crystal	symmetry	case	expt.	functional	calculated E$_g$^dir [eV]
In$_5$AlP$_4$As$_2$	P3m1	-	-	RS-DDH	0.678
Ba2HFI2	P-4m2	+0.8% uniaxial strain along [110]	-	GLLB-SC	6.338
Hf$_2$SnPtS$_8$	P3m1	-	-	DFT (LDA)	1.296
barium nickel oxide BaNiO3	P6_3mc	+2% biaxial strain in the (0001) plane	-	r2SCANh	2.810
orthorhombic tridymite (SiO$_2$)	C222$_1$	-0.5% equibiaxial strain in (001)	unstrained SiO2 (P42/mnm): optical gap 8.75 eV (single crystal, 290 K, optical absorption threshold)	DFT (r2SCAN)	6.359
CdHg$_2$ZnS$_4$	Cm	-	-	evGW@r2SCAN	1.378
PbCdSn$_2$Se$_4$	C2/m	-	-	DSH+SOC	0.673
K3RbBeSb2	R3m	-	-	r2SCAN0	2.492